[DFT-r2SCAN] Ta3Cr [P4/mmm]: lattice constant a = 3.154 Å, lattice parameter c = 6.598 Å, crystal density = 15.05 g/cm³, average nearest-neighbor distance = 2.733 Å
[GW (G0W0 from HSE06)] chalcopyrite CuBS2: theoretical band gap Eg = 2.80 eV [lab value: optical gap = 3.61 eV (at an unstated temperature, by diffuse reflectance, on a powder)]
[DFT-r2SCAN] ordered Mg0.25Cd0.75O [P-43m]: lowest zone-center optical phonon frequency (negative if imaginary) = 79.57 cm^-1
[N12] SrZnInGa2 [Imm2]: near-Fermi-level density of states (DOS, window half-width ≈ 0.2 eV) = 0.289 states/eV per atom
[MACE-MPA-0 (machine-learned potential)] AlB2-type ZrB2 [P6/mmm], +6.75% shear deformation between [11-20] and [1-100] (remark: without LO-TO splitting): top zone-centre optical mode = 804 cm^-1
[BEEF-vdW] CsKPdCl4 [Pmmm], -3% biaxial strain in the (001) plane: average volume per atom = 34.1 Å3/atom
[DD-RSH-CAM] CsAgOsO4 [I-4], keeping the CsNaOsO4 lattice: theoretical band gap Eg = 3.76 eV
[GW (G0W0 from HSE06)] BaZnOS [P3m1]: theoretical band gap Eg = 4.04 eV [lab value: BaZnOS (orthorhombic): band gap = 3.9 eV]
[DFT (LDA)] GeSi2C3 [Cm], ε_biax = +2% in the (001) plane, all other strains zero: theoretical lowest direct bandgap = 1.691 eV
[optB88-vdW] CaLu2Ru [P4/mmm], keeping the CaY2Ru lattice (remark: doubtful): mean Fermi velocity ⟨vF⟩ = 2.840 10⁵ m/s
[PET-MAD-S 1.6 (machine-learned potential)] CaZrHf2O7 [C2], +1% biaxial strain parallel to (001): strain energy per atom = 1.829 meV per atom, mean in-plane normal stress in the tension-positive convention = 1.855 GPa
[DD-RSH-CAM] BaMg2S3 [Immm]: theoretical lowest direct bandgap = 3.887 eV
[DFT-r2SCAN] ordered Na0.5K0.5H [R3m]: static εr = 10.6
[DFT-r2SCAN] Ga7AlN5As3 [P3m1], -4.5% biaxial strain parallel to (0001): lowest zone-center optical phonon frequency (negative if imaginary) = 41.86 cm^-1
[DFT-r2SCAN] Tl3InP2Sb2 [C2], keeping the Tl3InP2Bi2 lattice: theoretical band gap Eg = 0.00 eV
[DFT-r2SCAN] Mg2GeO4 [Fd-3m], +3.6% uniaxial strain along [001]: theoretical band gap Eg = 3.90 eV [lab value: Mg2GeO4 (spinel, Fd-3m): optical gap = 5.1 eV (film, spectroscopic ellipsometry)]
[DFT-r2SCAN] HfTiN2O [I4mm], -1.6% biaxial strain parallel to (110): strain energy per atom = 9.953 meV per atom, mean in-plane normal stress in the tension-positive convention = -6.471 GPa
[DFT-PBEsol] SrO2 [Cmcm] (remark: without LO-TO splitting): top zone-centre optical mode = 898 cm^-1 [lab value: SrO2 (I4/mmm): highest zone-centre phonon = 865 cm⁻¹ (powder, Raman)]
[r²SCAN+rVV10] ordered Hf0.5Ti1.5N [Amm2]: average volume per atom = 13.0 Å3/atom
[DFT-r2SCAN] Cu4MnSe4 [I-42m], P = 4 GPa: total magnetic moment per atom = 0.36 μ_B/atom
[r²SCAN+rVV10] TaRuPtCu [Pmmm]: average volume per atom = 14.2 Å3/atom
[DFT-PBEsol] ZrTaSi [I4/mmm]: bulk modulus K = 166 GPa
[DFT-PBEsol] ordered BiTa0.5Nb0.5O4 [P2]: theoretical band gap Eg = 2.39 eV
[PET-OMat-S (machine-learned potential)] ZnSnAs2 [P-4m2]: average volume per atom = 26.3 Å3/atom [lab value: ZnSnAs2 (I-42d): volume = 25.04 Å³/atom (diffraction)]